Li2ThN2 (space group P-3m1, no. 164) by r2SCAN → ε∞ 6.21, min ω_opt(Γ) 217 cm⁻¹, highest optical phonon frequency for q → 0 including the nonanalytic term 669 cm⁻¹
KZnAs (space group P63/mmc, no. 194) by r2SCAN → ε∞ 8.27
RbScSe2 (space group R-3m, no. 166) by r2SCAN → ε∞ 5.78
NaIn2AlTe4 (space group I222, no. 23) by r2SCAN → ε∞ 10.21
YScBrCl2 (space group C2/m, no. 12) by r2SCAN → ε∞ 6.12
BaTiO3 (space group P4mm, no. 99) by PBEsol → ε∞ 6.16, min ω_opt(Γ) -39 cm⁻¹, highest optical phonon frequency for q → 0 including the nonanalytic term 724 cm⁻¹; vs experiment: BaTiO3 (tetragonal perovskite, P4mm): electronic permittivity 5.3 (single crystal, ellipsometry)
Na2BeF4 (space group P21/c, no. 14) by r2SCAN → ε∞ 1.83, frequency of the lowest-lying optical mode 71 cm⁻¹, highest optical phonon frequency for q → 0 including the nonanalytic term 960 cm⁻¹, Pekar factor 1/ε∞ − 1/ε_0 0.382
LiTlSe (space group P4/nmm) by r2SCAN → ε∞ 7.65, min ω_opt(Γ) 28 cm⁻¹, highest optical phonon frequency for q → 0 including the nonanalytic term 405 cm⁻¹, average frequency of the IR-active modes 37 cm⁻¹
Cd(HCO2)(OH) (space group Pmn21, no. 31) by r2SCAN → ε∞ 2.93, min ω_opt(Γ) 63 cm⁻¹, highest optical phonon frequency for q → 0 including the nonanalytic term 3568 cm⁻¹
Y2WO6 (space group P212121) by r2SCAN → ε∞ 4.31, min ω_opt(Γ) 72 cm⁻¹, highest optical phonon frequency for q → 0 including the nonanalytic term 848 cm⁻¹, average frequency of the IR-active modes 220 cm⁻¹
ScSiO2(PO4) (space group P1) by r2SCAN → ε∞ 2.54, min ω_opt(Γ) 74 cm⁻¹, highest optical phonon frequency for q → 0 including the nonanalytic term 1247 cm⁻¹
Co2(CN2)3 (space group R-3c) by r2SCAN → ε∞ 12.25, min ω_opt(Γ) 91 cm⁻¹, highest optical phonon frequency for q → 0 including the nonanalytic term 2104 cm⁻¹, lowest polar phonon frequency 244 cm⁻¹, static birefringence 2.71
NaTi2N3 (space group P-3m1) by PBEsol → ε∞ 11.18, min ω_opt(Γ) 115 cm⁻¹, highest optical phonon frequency for q → 0 including the nonanalytic term 685 cm⁻¹, average frequency of the IR-active modes 223 cm⁻¹
Ba2CaCl6 (space group Immm) by r2SCAN → ε∞ 2.86
KNa2B3O6 (space group P21/c, no. 14) by r2SCAN → ε∞ 2.34, frequency of the lowest-lying optical mode 50 cm⁻¹, highest optical phonon frequency for q → 0 including the nonanalytic term 1574 cm⁻¹, Pekar factor 1/ε∞ − 1/ε_0 0.286
ordered PtAs1.5P0.5 (space group R-3, no. 148) by r2SCAN → ε∞ 21.67, min ω_opt(Γ) 106 cm⁻¹, highest optical phonon frequency for q → 0 including the nonanalytic term 425 cm⁻¹
double perovskite Sr2CdWO6 (space group P21/c, no. 14) by r2SCAN → ε∞ 4.34, min ω_opt(Γ) 74 cm⁻¹, highest optical phonon frequency for q → 0 including the nonanalytic term 816 cm⁻¹, average frequency of the IR-active modes 172 cm⁻¹
K2LuF5 (space group Cmcm, no. 63) by r2SCAN → ε∞ 2.07
RbCl3 (space group Pnma) by r2SCAN → ε∞ 3.08
AsTeI (space group P3m1, no. 156) by r2SCAN → ε∞ 15.50
HgHfF6 (space group I4/m) by r2SCAN → ε∞ 2.20, min ω_opt(Γ) -27 cm⁻¹, highest optical phonon frequency for q → 0 including the nonanalytic term 642 cm⁻¹
K4Sr2As2O (space group I4/mmm) by r2SCAN → ε∞ 5.68
ZnSb2 (space group P43212) by r2SCAN → ε∞ 23.81
Mg9Se8I2 (space group R-3m, no. 166) by r2SCAN → ε∞ 5.39
Li2PtSe3 (space group C2/m, no. 12) by r2SCAN → ε∞ 10.80
RbK2TbCl6 (space group R3, no. 146) by r2SCAN → ε∞ 2.37, min ω_opt(Γ) 32 cm⁻¹, highest optical phonon frequency for q → 0 including the nonanalytic term 272 cm⁻¹, average frequency of the IR-active modes 96 cm⁻¹
SnOsS (space group Pmn21, no. 31) by PBEsol → ε∞ 20.96, min ω_opt(Γ) 85 cm⁻¹, highest optical phonon frequency for q → 0 including the nonanalytic term 438 cm⁻¹, average Born effective charge of Os -5.59 e, maximum principal refractive index n_max 4.87
CdSiP2 (space group Pca21, no. 29) by r2SCAN → ε∞ 9.59
Lu2TaReN6 (space group Pc, no. 7) by r2SCAN → ε∞ 13.64
Bi2ZnPdO6 (space group P21/c, no. 14) by r2SCAN → ε∞ 8.82, min ω_opt(Γ) 61 cm⁻¹, highest optical phonon frequency for q → 0 including the nonanalytic term 596 cm⁻¹, average frequency of the IR-active modes 144 cm⁻¹
NaLaO2 (space group I41/amd) by r2SCAN → ε∞ 3.64, min ω_opt(Γ) 79 cm⁻¹, highest optical phonon frequency for q → 0 including the nonanalytic term 556 cm⁻¹, lowest polar phonon frequency 80 cm⁻¹, static birefringence 1.55
alpha-WO3 (space group P4/ncc, no. 130) by r2SCAN → ε∞ 5.90, frequency of the lowest-lying optical mode -128 cm⁻¹, highest optical phonon frequency for q → 0 including the nonanalytic term 1077 cm⁻¹, maximum principal refractive index n_max 2.59, largest principal component of the Born dynamical charge on tungsten 10.86 e; vs experiment: WO3 (P21/c): electronic permittivity 5 (300 K)